1. cubic Mn₃Pt (Pm3̄n, cubic), magnetic moments in a 120° arrangement: BLYP calculated electronic band gap 0.00 eV; vs experiment: Mn3Pt (cubic L1_2, Pm-3m): band gap = 0 eV (metallic, no gap)
2. WSeS (Imm2): PET-OMAD-S+D3(BJ) (machine-learned potential) cell volume per atom 17.7 Å^3/atom
3. orthorhombic VZnHgGa (Pmma, orthorhombic): GGA-PBEsol electronic density of states near the Fermi level (within about 0.4 eV) 0.613 states/eV per atom, total-energy difference E − E(ordered Pmmm) 8.385 meV atom⁻¹
4. tetragonal MnAc₂O₄ (I4/mmm, tetragonal): GGA-PBEsol electronic density of states near the Fermi level (within about 0.2 eV) 0.346 states/eV per atom, DOS spin polarization near E_F -56.57 %, arithmetic mean of the Voigt and Reuss shear moduli 63.19 GPa, E_Hill 164.0 GPa, elastic stiffness c11 239.8 GPa, elastic stiffness c12 46.40 GPa
5. orthorhombic PtAgCuAl (Pmmm, orthorhombic), (001) biaxial strain, ε = +0.8%: SCAN electronic density of states near the Fermi level (within about 0.2 eV) 0.338 states/eV per atom, ⟨v_F⟩ 7.730 10⁵ m/s
6. rhombohedral NbCoSi (R3̄m, rhombohedral): HSE (remark: without LO-TO splitting) top zone-centre optical mode 368 cm-1
7. tetragonal Ca₃PbSe₄ (P4/mmm, tetragonal): sX-LDA calculated electronic band gap 1.37 eV
8. trigonal NaMgAsI₆ (P312, trigonal): GGA-PBEsol static dielectric constant ε_0 12.5
9. orthorhombic ZrCuAl (Imma, orthorhombic): PBEsol+SOC calculated electronic band gap 0.00 eV
10. monoclinic Ru₄Ag₂CuNi₅ (Cm, monoclinic), ordered Cm structure with 33% unlike-atom pairs: PET-OMat-S (machine-learned potential) cell volume per atom 13.2 Å^3/atom
11. cubic ordered Mg₁.₇₅Cd₀.₂₅Si (P4̄3m, cubic), strained +2.25% in shear between [110] and [001]: GGA-PBEsol elastic strain energy 1.350 meV atom⁻¹, shear stress τ 0.937 GPa
12. tetragonal SrPd₂Sn₂ (P4/nmm, tetragonal): PET-MAD-S 1.6 (machine-learned potential) elastic stiffness c11 109.1 GPa, elastic stiffness c12 40.52 GPa, elastic stiffness c13 67.31 GPa, elastic stiffness c33 101.4 GPa, elastic stiffness c44 -58.24 GPa
13. orthorhombic ordered Hg₀.₂₅Zn₀.₇₅Se₀.₅Te₀.₅ (Pmm2, orthorhombic): r²SCAN B_0 54 GPa
14. orthorhombic ordered Zr₀.₇₅Ti₀.₂₅Se₂ (Cmmm, orthorhombic), +3% [010] uniaxial strain: HSE calculated electronic band gap 0.55 eV
15. tetragonal Ba₃Bi₂O₇ (I4/mmm, tetragonal), (001) biaxial strain, ε = +2%: SCAN+rVV10 electronic density of states near the Fermi level (within about 0.4 eV) 0.143 states/eV per atom
16. orthorhombic Ti₄RuNiAl₆ (Imm2, orthorhombic): GGA-PBEsol electronic density of states near the Fermi level (within about 0.4 eV) 0.689 states/eV per atom
17. C8H6Te2 (P21/c), at 2 GPa: r2SCAN+D3(BJ) (remark: doubtful) effective mass of electrons 1.47 m_0
18. tetragonal Ca₂Cu₂ZnO₂S₂ (I4/mmm, tetragonal): HLE17 calculated electronic band gap 2.16 eV
19. BeMnO2 (I-42d), on the lattice of BeMgO2: HSE max. atomic spin moment m_s 4.495 μ_B
20. TiMo2TaS8 (P-6m2), +0.8% uniaxial strain along [1-100]: HSE06+D3(BJ) (remark: doubtful: the run may have ended in a false, metastable or unconverged electronic or spin state) electronic density of states near the Fermi level (within about 0.4 eV) 0.176 states/eV per atom
21. spinel Zr₃N₄: GGA-PBEsol formation energy per atom -1.66 eV per atom
22. orthorhombic InAl₅SbAs₅ (Pmm2, orthorhombic): HSE cell volume per atom 24.7 Å^3/atom
23. orthorhombic Ti₂VSn (Cmcm, orthorhombic): GGA-PBEsol electronic density of states near the Fermi level (within about 0.2 eV) 1.019 states/eV per atom
24. CdHg2ZnS4 (P1): GGA-PBEsol cell volume per atom 23.6 Å^3/atom